PET-MAD-S 1.6 (machine-learned potential) predicts that zinc-blende lead monoselenide (remark: doubtful: it includes the strain energy of another functional's geometry) has a formation enthalpy of -0.44 eV/atom. As measured, PbSe (cubic, Fm-3m) has a formation enthalpy of -100 kJ/mol (298 K).
DFT (LDA) predicts that AgZn in Pm-3m (lattice parameters set to MnZn values) has a density of states within about 0.2 eV of the Fermi energy of 0.215 states/eV per atom and a mean carrier speed at the Fermi energy of 15.36 10⁵ m/s.
MACE-MPA-0 (machine-learned potential) gives CuS2Sc in P3m1 (uniaxial strain ε = -1.6% along [0001]) a strain energy per atom of 1.814 meV atom⁻¹ and a uniaxial stress (tension positive) of -1.990 GPa.
DFT-PBEsol gives As4GaIn2Sb in I-4 an average volume per atom of 28.3 A^3/atom.
DFT (r2SCAN) gives C5GeSi6 in P31m (uniaxial strain ε = -3% along [11-20]) an electron effective mass m* of 0.31 m_e.
AM05 gives CCrNbSi in R3m a net spin moment of 0.10 μB/atom.
PBE+U gives Ba3MnO6Zn in R-3c an average volume per atom of 15.3 A^3/atom.
DFT-PBEsol predicts that InLiO in P4/mmm has a bulk modulus B_0 of 78 GPa.
SCAN gives InGa2PAs2 in I-4m2 a directionally averaged hole effective mass (harmonic mean) of 0.109 m_e.
AM05 gives dipotassium nickel tetrafluoride in I4/mmm a net spin moment of 0.28 μB/atom.
hybrid DFT (HSE06) gives CrN2Ta in P4/mmm (biaxially strained by +4.5% in the (001) plane, cell otherwise fixed) a computed bandgap energy of 0.00 eV.
PET-OMat-S (machine-learned potential) gives C4HfNb2Ta in R3m (remark: without LO-TO splitting) a top zone-centre optical mode of 668 cm⁻¹.
DFT-PBE predicts that ordered Mg0.5Zn0.5Se in P3m1 has an average volume per atom of 26.0 A^3/atom.
DFT-PBEsol predicts that AlK2LaTe4 in C2/m has a directionally averaged hole effective mass (harmonic mean) of 0.284 m_e, a Hill-averaged shear modulus G_H of 15.73 GPa, a VRH-averaged elastic modulus E of 39.98 GPa, a ν_VRH of 0.271 and a polycrystalline longitudinal elastic wave velocity v_l of 3.291 km s⁻¹.
RPBE gives a two-dimensional structure of Pt2S6W a vacuum work function of 4.83 eV.
DFT-PBE gives caesium manganese chloride in R-3m (uniaxial strain ε = +1.5% along [1-100]) (remark: not the ground state) a computed bandgap energy of 1.47 eV.
DFT-PBEsol gives GdRu3 in Pm-3m a density of states within about 0.2 eV of the Fermi energy of 1.292 states/eV per atom, a mean carrier speed at the Fermi energy of 4.028 10⁵ m/s, a spin polarisation near the Fermi level of 26.39 % and a largest single-site spin moment (m_max) of 6.709 μ_B.
DFT-PBEsol predicts that HfTiGe2O8 in I-42m has a volumetric mass density of 6.856 g/cc, a mean nearest-neighbor separation of 1.872 Å, a unit-cell edge length a of 4.757 Å, a c lattice constant of 10.70 Å and an average distance from the Ge site to its 4 nearest neighbors of 1.889 Å.
r²SCAN+D3(BJ) gives WMoS2Se2 in P3m1 an average volume per atom of 19.1 A^3/atom.
DFT-PBEsol gives CaO6PbTi2 in P4/mmm (pressure: 3 GPa) a unit-cell edge length a of 3.859 Å, a c lattice constant of 7.727 Å, a volumetric mass density of 6.336 g/cc, a mean nearest-neighbor separation of 2.077 Å, a d_min(Ti–first shell) of 1.893 Å and a longest center-to-vertex distance in the Ti coordination polyhedron of 1.970 Å.
DFT (LDA) predicts that AuGaZn in F-43m has a single-crystal elastic constant C44 of 16.40 GPa, a ν_VRH of 0.452, a polycrystalline longitudinal elastic wave velocity v_l of 3.457 km s⁻¹, an aggregate shear-wave velocity V_S of 1.020 km s⁻¹ and a θ_D^el of 132.9 K.
DFT-PBEsol predicts that ordered Ga0.5Al0.5P in Pmc21 has a min. optical phonon freq. at Γ (imag. as negative) of 72.83 cm⁻¹.
DFT (LDA) gives Al2Ga2N3Sb in Pm (biaxially strained by -2.25% in the (001) plane, cell otherwise fixed) a density of states within about 0.2 eV of the Fermi energy of 0.094 states/eV per atom, a strain energy per atom of 14.30 meV atom⁻¹ and an average in-plane stress (σ_xx + σ_yy)/2 (tensile > 0) of -7.434 GPa.
GFN1-xTB (tight binding) gives ω-titanium (pressure: 8 GPa) an average volume per atom of 17.4 A^3/atom. Experiment gives Ti (P63/mmc) at ambient pressure a volume of 17.66 Å³/atom (diffraction).